{"compound": "cesium vanadium lead chloride (Cs2VPbCl6)", "space_group": "Fm-3m", "system": "at the lattice parameters of Cs2VPbBr6", "method": "GGA-PBEsol", "remark": "without LO-TO splitting", "top optical phonon [cm-1]": 214}
{"compound": "zinc indium sulfide (Zn2In2S5)", "system": "isolated sheet, +3% in-plane biaxial strain", "method": "GGA-PBE", "remark": "doubtful", "work function [eV]": 4.14}
{"compound": "Hf3N8Si3", "space_group": "R3", "method": "PET-OMAD-S (machine-learned potential)", "volume [Å³/atom]": 11.6}
{"compound": "monoclinic strontium carbide", "system": "-3% axial strain in the [001] direction", "method": "GGA-PBE", "volume [Å³/atom]": 19.5, "observed": "unstrained SrC2 (C2/c): volume 19.25 Å³/atom (diffraction)"}
{"compound": "BaBrI", "space_group": "P3m1", "method": "rev-vdW-DF2", "theoretical smallest direct gap [eV]": 3.762, "observed": "BaBrI (Pnma): optical gap 5.3 eV (78 K)"}
{"compound": "Fe2S2Se", "system": "isolated sheet", "method": "GGA-PBEsol", "remark": "not the ground state", "density of states within about 0.2 eV of the Fermi level [states/eV per atom]": 1.175, "spin polarisation near the Fermi level [%]": -0.10, "largest spin moment on one atom [μB]": 0.642}
{"compound": "Ti2CN", "space_group": "P4/mmm", "system": "at 4 GPa", "method": "GFN1-xTB (tight binding)", "lowest optical phonon at the zone centre (negative if imaginary) [cm⁻¹]": 230.7}
{"compound": "LaYCo2O6", "space_group": "P-3m1", "method": "HSE", "remark": "not the ground state", "net moment [μB/atom]": 0.40}
{"compound": "Al2AsGaSb2", "space_group": "P3m1", "system": "(0001) biaxial strain, ε = -2.25%", "method": "DFT-LDA", "remark": "without LO-TO splitting", "top optical phonon [cm-1]": 368}
{"compound": "MnFeCoNi intermetallic", "space_group": "P4mm", "method": "GGA-PBEsol", "lowest optical phonon at the zone centre (negative if imaginary) [cm⁻¹]": 165.3}
{"compound": "palladium nickel platinum germanide (Pd2NiPtGe4)", "space_group": "Pm", "method": "GGA-PBE", "density of states within about 0.2 eV of the Fermi level [states/eV per atom]": 0.314}
{"compound": "Li2W2O7", "space_group": "P-1", "method": "GGA-PBEsol", "remark": "doubtful", "hole mass (harmonic mean over directions) [m_e]": 5.059}
{"compound": "scandium gallium aluminum phosphide (Sc2GaAl2P5)", "space_group": "Imm2", "method": "DFT-LDA", "hole mass (harmonic mean over directions) [m_e]": 0.505}
{"compound": "Al2AsB4N5", "space_group": "P3m1", "method": "PBE+D3", "remark": "doubtful: it includes the strain energy of another functional's geometry", "energy of formation [eV/atom]": -0.59}
{"compound": "VNb5C6", "space_group": "R32", "system": "at 3 GPa", "method": "r²SCAN", "volume [Å³/atom]": 11.1}
{"compound": "potassium nickel tin fluoride (K2Ni3SnF12)", "space_group": "R-3m", "method": "PBE+U", "net moment [μB/atom]": 0.11}